Computed values

Compound; Symmetry; Case; experimental value; Method; Remark; Result
chalcopyrite LiInSe2; I-42d; -; -; r2SCAN with independent particles and HSE06's gap, at 589 nm; -; "birefringence at 589 nm (if below the direct band gap) 0.001; refractive index at 589 nm (for photon energies below the direct gap) 2.50"
LaMnSi (lanthanum manganese silicide); P4/nmm; -; -; DFT (r2SCAN); -; "ρ 5.54 g/cm^3; decomposition energy (negative if stable) -43 meV/atom; cohesive energy of the solid 4.55 eV per atom"
La3Cu2Ge4 (lanthanum copper germanide); C2/m; -; -; DFT (r2SCAN); -; "shear elastic modulus 55 GPa; Young modulus 135 GPa"
thiogallate-type CdAl2Se4; -; -; band gap 3.08 eV (13 K, optical energy gap); DD-r2SCANH with spin-orbit coupling; -; calculated E_gap 3.54 eV
Pa3Ge (protactinium germanide); Pm-3m; -; -; DFT (r2SCAN); -; ΔEf -0.32 eV per atom
Sc2Pt3Si2; Pbam; -; -; Meep, on r2SCAN; -; "wire-grid extinction ratio (ER) at λ = 365 nm 34.0 dB; wire grid polarizer transmission (365 nm) 64 %"
Pb2Te3 (lead telluride); C2/c; -; -; hybrid DFT (HSE06); -; calculated E_gap 0.82 eV
Y4AsTe3; Cmmm; -; -; DFT (r2SCAN); -; room-temperature resistivity 43.4 μΩ-cm
Ca3AgZn; P21/m; -; -; DFT (r2SCAN); -; "ρ 3.36 g/cm^3; decomposition energy (negative if stable) 14 meV/atom; cohesive energy of the solid 2.35 eV per atom; electronic DOS g(EF) 0.63 per eV per atom"
Sc-Ir compound Sc2Ir; Fd-3m; -; -; DFT (r2SCAN); -; magnetization M 0.00 μB/atom
HfGe2O6; C2/c; -; -; HSE06, of the electrons alone, at long wavelengths; -; "double refraction 0.046; index of refraction (n) 1.741"
Ti2PbC MAX phase; -; -; -; Eliashberg theory (on r2SCAN's linear response, with PBEsol's spin-orbit correction); -; "Sommerfeld constant from r2SCAN with any spin-orbit coupling correction included 6.71 mJ/(mol K²); anisotropic Eliashberg Tc (r2SCAN, with any spin-orbit correction) 0.3 K; electron-phonon coupling constant 0.36; superconducting Tc within the isotropic approximation to Eliashberg theory 0.2 K; intrinsic London penetration depth from r²SCAN, with any correction for spin-orbit coupling 54 nm; r2SCAN superconducting coherence length in the clean limit, including any spin-orbit correction 2691 nm"
K2Cu2ThS4 (potassium copper thorium sulfide); C2/m; -; -; r2SCAN+rVV10; -; "shear elastic modulus 23 GPa; Young modulus 59 GPa"
TmCuO2 (thulium copper oxide); R-3m; -; -; Slack's formula on r2SCAN's elastic constants; -; phonon thermal conductivity at T = 300 K (Slack model) 3.5 W/(m K)
ordered Hf1.5Zr0.5C; R-3m; -; -; DFT (r2SCAN); -; "shear elastic modulus 67 GPa; Young modulus 172 GPa"
GdCo4B (gadolinium cobalt boride); P6/mmm; -; -; r2SCAN+DMFT at 600 K with a fixed double counting; -; "relative change in resistivity for a tenfold reduction in the assumed scattering rate 35 %; paramagnetic DMFT electronic thermal conductivity at 600 K 17.1 W/(m K)"
W-Zn-Al compound WZnAl2; I4/mmm; -; -; G0W0@r2SCAN; -; "G0W0 quasiparticle lifetime of electrons 2 eV above the Fermi level 18.03 fs; inelastic mean free path (IMFP) of 2 eV electrons from G₀W₀ 7.5 nm; inelastic mean free path (IMFP) of 5 eV electrons from G₀W₀ 2.0 nm; quasihole lifetime at 2 eV from one-shot GW 14.3 fs; G0W0 hole inelastic mean free path at 2 eV 5.4 nm"
CaCdO2 (calcium cadmium oxide); P4/mmm; -; -; DFT (r2SCAN); -; ΔEf -2.25 eV per atom
Li7NbO6 (lithium niobium oxide); P1; (111)-oriented surface; -; DFT (r2SCAN); may be polar; E_surf 0.78 J/m²
CsTbZnO3; Cmcm; -; -; hybrid DFT (HSE06); 4f levels left out; calculated Eg^dir 4.61 eV
HfTaC2 (hafnium tantalum carbide); I41/amd; -; -; DFT (r2SCAN); -; bulk elastic modulus 293 GPa
BaIn2Te4 (barium indium telluride); Cccm; -; -; DFT (r2SCAN); -; high-frequency dielectric constant ε∞ (r2SCAN) 7.18
LiSrLaF6 (lithium strontium lanthanum fluoride); P3; -; -; hybrid DFT (HSE06); -; magnetization M 0.00 μB/atom
MgBeSn2As4 (magnesium beryllium tin arsenide); I-4; (102)-oriented surface; -; r2SCAN+rVV10; -; E_surf 0.86 J/m²
Li2GeO3; Cmc21; -; -; a photodiode's simulation (drift-diffusion, with HSE06's gap and AMSET on r2SCAN's bands); -; "photodetector bandwidth 5.75 GHz; bandwidth-efficiency product 5.75 GHz; photodiode saturation current density 318.3 A/cm²; quantum efficiency at a wavelength of 193 nm 100 %"
perovskite CaHfO3; -; (001)-oriented surface; -; DFT (r2SCAN); -; ionization energy 6.14 eV
L11 NiCu; -; -; -; r2SCAN, Reuss's bound at 300 K; -; bulk modulus in the Reuss approximation at T = 300 K from the r2SCAN meta-GGA 180.4 GPa
14H-SiC; P3m1; -; SiC (α): electronic permittivity 6.7 (from n squared); DFT (r2SCAN); -; high-frequency dielectric constant ε∞ (r2SCAN) 6.60
Sc3Se (scandium selenide); Cmcm; (021)-oriented surface; -; DFT (r2SCAN); -; work function φ 3.19 eV
zinc-blende CdTe; F-43m; -; volume 34.01 Å³/atom (diffraction); r2SCAN+rVV10; -; average volume per atom 34.6 Å³/atom
Zn3Ta2O8 (zinc tantalum oxide); C2/c; -; -; r2SCAN0, of the electrons alone, at long wavelengths; -; "double refraction 0.059; index of refraction (n) 1.916"
Ba2AmTiO6 (barium americium titanium oxide); P4/mmm; -; -; HSE06 with independent particles, at long wavelengths; -; "HSE06 independent-particle birefringence in the long-wavelength limit 0.037; zero-frequency refractive index n(0) from HSE06 bands in the IPA 2.15"